First-principles data

crystal; symmetry; case; theory; volume per atom [Å^3/atom]; expt.
MnFe7N2; I4/mmm; -; r²SCAN; 11.1; -
SiSn; P-6m2; +2% biaxial strain in the (0001) plane; GGA-PBEsol; 27.7; -
ordered SiSbTe2.5Se0.5; P1; -; optB86b-vdW; 31.2; -
Ti4Fe; I4/m; at 6 GPa; r²SCAN; 14.7; -
NaN3; R-3m; -; HSE; 14.9; -
IrNiSi2; Pmm2; -; r2SCAN+rVV10+SOC; 12.4; -
Mo2GeN; P63/mmc; -; SevenNet-l3i5 (machine-learned potential); 13.1; -
ordered In0.4Ga0.6Sb; I-4m2; -; AM05; 31.2; -
InS3; P1; -; rVV10; 25.8; -
NaIrS2; R-3m; -; HSE; 17.7; -
TiB2; I41/amd; -; LAK; 8.6; TiB2 (P6/mmm): volume = 8.55 Å³/atom (diffraction)
M'-LuTaO4; -; -2.4% equibiaxial strain in (100); r²SCAN; 11.5; unstrained LuTaO4 (P2/c): volume = 11.92 Å³/atom (diffraction)
V2RhGa; P4/mmm; -; r2SCAN+SOC; 13.5; -
α-As2Te3; C2/m; -4.5% uniaxial strain along [001]; HSE06+D3(BJ); 25.9; unstrained As2Te3 (C2/m): volume = 28.47 Å³/atom (diffraction)
Ga4N2PSb; Cm; -; HSE; 19.3; -
ordered Sr0.5Ba0.5Al; Amm2; -; mBEEF; 36.5; -
Ti2Rh4SiGe; Cmmm; -; r2SCAN+SOC; 13.8; -
CsRbKIrBr6; F-43m; -; AM05; 35.4; -
FrLuTe2; P63/mmc; -; SCAN; 38.8; -
MgSe; P3m1; -; AM05; 27.0; -
CaFe2O4-type SrY2O4; -; -; GGA-PBEsol; 14.3; volume = 14.58 Å³/atom (diffraction)
Ge5SSe3Te; I4mm; -; r²SCAN; 23.4; -
Nb3WO8; Pm-3m; uniaxial strain ∥ [111]: +0.8%; r²SCAN; 10.1; -
FeSi-type MnSi; -; +2.25% equibiaxial strain in (001); PET-OMat-S (machine-learned potential); 12.0; unstrained MnSi (P213): volume = 11.82 Å³/atom (diffraction)
HgGa4As4Te; R3m; -; r²SCAN; 24.9; -
MgAgF4; I4/mcm; -; r2SCAN+SOC; 11.6; -
ZrTaSi; I4/mmm; -; PET-OMAD-S (machine-learned potential); 17.8; -
IrC; P63/mmc; -; GGA-PBEsol; 9.9; -
HP-Bi2O3; -; -1.6% equibiaxial strain in (0001); GGA-PBEsol; 15.0; unstrained Bi2O3 (P-421c): volume = 16.91 Å³/atom (diffraction)
TaNb2AsBi2; Imm2; -; r²SCAN; 21.2; -
Ga4Al2NSb5; P3m1; -; r²SCAN; 26.2; -
Cr3Ru; Immm; -; optPBE-vdW; 12.3; -